crystal, symmetry, method, remark, result, measured
CsNaPdH2, R3m, DFT-HSE06, -, calculated density 3.299 g/cm³; mean nearest-neighbour distance 2.027 Å; a 5.203 Å; unit-cell edge length c 17.02 Å; average nearest-neighbor distance at the 7-coordinate Na site 3.079 Å, -
CuAuI2, P-4m2, DFT-r2SCAN, -, calculated density 7.027 g/cm³; mean nearest-neighbour distance 2.661 Å; average bond length from Cu to its 4 closest atoms 2.617 Å; average bond length from Au to its 4 closest atoms 2.794 Å, -
CuAl2Ta, P4/mmm, DFT-r2SCAN, -, calculated density 8.445 g/cm³; mean nearest-neighbour distance 2.730 Å; a 3.939 Å; unit-cell edge length c 3.782 Å; average nearest-neighbor distance at the 12-coordinate Al site 2.749 Å, -
CuAg2Sr, R3m, DFT-r2SCAN, -, calculated density 6.513 g/cm³; mean nearest-neighbour distance 2.771 Å; a 4.524 Å; unit-cell edge length c 15.83 Å; average nearest-neighbor distance at the 10-coordinate Cu site 2.953 Å, -
Mn3BeTe4, P3m1, DFT-r2SCAN, not the ground state, calculated density 4.751 g/cm³; mean nearest-neighbour distance 2.645 Å; a 4.348 Å; unit-cell edge length c 14.60 Å; average nearest-neighbor distance at the 4-coordinate Mn site 2.730 Å, -
Cu4RuHf, F-43m, DFT-r2SCAN, -, calculated density 11.29 g/cm³; mean nearest-neighbour distance 2.535 Å; a 6.797 Å; average nearest-neighbor distance at the 16-coordinate Ru site 2.849 Å, -
Ga2AgPdLa, I-4m2, DFT-r2SCAN, -, calculated density 8.033 g/cm³; mean nearest-neighbour distance 2.716 Å; a 4.479 Å; unit-cell edge length c 10.15 Å; average nearest-neighbor distance at the 4-coordinate Ag site 2.579 Å, -
Ga2AlGe, P4/mmm, DFT-PBEsol, -, calculated density 5.669 g/cm³; mean nearest-neighbour distance 2.751 Å; a 3.891 Å; unit-cell edge length c 4.626 Å; average nearest-neighbor distance at the 12-coordinate Al site 2.932 Å, -
TaRbO3, Cmmm, DFT-HSE06, -, calculated density 7.511 g/cm³; mean nearest-neighbour distance 2.150 Å; a 5.976 Å; b-axis lattice constant 11.74 Å; unit-cell edge length c 3.962 Å; average nearest-neighbor distance at the 12-coordinate Rb site 2.941 Å, -
GaS, R-3m, r2SCAN+D3(BJ), -, calculated density 3.930 g/cm³; mean nearest-neighbour distance 2.329 Å; a 3.586 Å; unit-cell edge length c 23.17 Å; smallest separation between any gallium atom and another atom 2.329 Å, "a = 3.605, c = 23.45 Å (3-layer polytype, powder X-ray diffraction); GaS (hexagonal (lamellar), P63/mmc): density 3.86 g/cm³"
SnAu4La, P6/mmm, DFT-r2SCAN, -, calculated density 12.95 g/cm³; mean nearest-neighbour distance 2.914 Å; a 4.768 Å; unit-cell edge length c 6.809 Å; average nearest-neighbor distance at the 14-coordinate La site 3.320 Å, -
CsK2I3, P-3m1, DFT-HSE06, -, calculated density 3.277 g/cm³; mean nearest-neighbour distance 3.645 Å; a 5.196 Å; unit-cell edge length c 12.82 Å; average nearest-neighbor distance at the 6-coordinate I site 3.687 Å, -
Si2N2O, Cc, DFT-r2SCAN, -, calculated density 2.964 g/cm³; mean nearest-neighbour distance 1.675 Å; a 9.316 Å; b-axis lattice constant 5.136 Å; unit-cell edge length c 5.547 Å; conventional unit-cell parameter β 122.2 degrees, "Si2N2O (orthorhombic, Cmc21): density 2.81 g/cm³ (theoretical density)"
Bi2Ca4BaO2, Pmm2, DFT-HSE06, -, calculated density 5.218 g/cm³; mean nearest-neighbour distance 2.606 Å; a 4.859 Å; b-axis lattice constant 5.023 Å; unit-cell edge length c 9.748 Å; average bond length from Ba to its 2 closest atoms 2.564 Å, -
Mg2HgO3, R-3m, DFT-r2SCAN, -, calculated density 6.981 g/cm³; mean nearest-neighbour distance 2.041 Å; a 3.108 Å; unit-cell edge length c 25.35 Å; average nearest-neighbor distance at the 6-coordinate Mg site 2.119 Å, -
AlGa2As3, C2221, DFT-r2SCAN, -, calculated density 4.748 g/cm³; mean nearest-neighbour distance 2.455 Å; a 5.670 Å; b-axis lattice constant 17.02 Å; unit-cell edge length c 5.672 Å; average nearest-neighbor distance at the 4-coordinate As site 2.456 Å, -